compound  space group  case  theory  remark  computed band gap [eV]  measured
orthorhombic ZrTi5S8  Cmmm  [001] axis strained uniaxially by -1.5%  BEEF-vdW  -  0.00  -
rhombohedral Ca4MgTe5  R-3m  -  HSE06  -  2.33  -
cubic TaNbWMo  F-43m  [001] axis strained uniaxially by +2.25%  PBEsol  -  0.00  -
tetragonal BeZn4Te5  I-4  fixed BeCd4Te5 cell  v2-sregTM  -  1.38  -
tetragonal BaCu2SnGe  I4mm  -  HSE06  -  0.00  -
trigonal HfZr3STe7  P3m1  -  r2SCAN  -  0.00  -
UAs  Pm-3m  -  WC  -  0.00  UAs (Fm-3m): band gap = 0 eV (a metal, no gap)
Ni2N  Pbcn  -  HSE06  -  0.00  -
corundum-type V2O3  R-3c  +0.5% biaxial strain in the (11-20) plane  PBEsol  -  0.00  unstrained V2O3 (phase not stated): band gap = 0.66 eV (low-temperature insulating phase)
hexagonal MgYAg2  P63/mmc  -  r2SCAN  -  0.00  -
rhombohedral LiAg2MoO3F3  R3  -  HSE06  -  3.68  -
Ta2AlC MAX phase  -  at 10 gigapascals  HSE12s+SOC  -  0.00  Ta2AlC (211 MAX phase, P63/mmc) at ambient pressure: band gap = 0 eV (a metal, no gap)
orthorhombic CdPb4SeTe4  Imm2  -  LDA  -  0.57  -
hexagonal La3Pt2AuIn3  P-62m  -  PBEsol  -  0.00  -
Nb5V2  R-3m  -  LDA  -  0.00  -
rhombohedral MgHg3STe3  R3m  -  rVV10  -  0.00  -
monoclinic GeIBr  C2/m  -  DD-PBE0  -  2.82  -
A15-type V3Ge  -  sheared by +5.4% between the [110] and [001] axes  HSE06  -  0.00  unstrained V3Ge (Pm-3n): band gap = 0 eV (a metal, no gap)
hexagonal K2ScInO4  P-6m2  (0001) plane strained biaxially by +2%  HSE06  -  3.76  -
CaTeO4  I41/a  -  PBEsol  -  2.04  -
monoclinic MgZn3Hg2Te6  C2  (001) plane strained biaxially by -0.8%  GLLB-SC  -  1.29  -
AgBC4PN3  R3m  +1.2% uniaxial strain along [11-20]  PBEsol  -  3.64  -
tetragonal Cs2GeClBr5  I4mm  -  CAM-B3LYP  -  5.00  -
trigonal TlPtBiO6  P312  -  HSE06  doubtful  0.70  -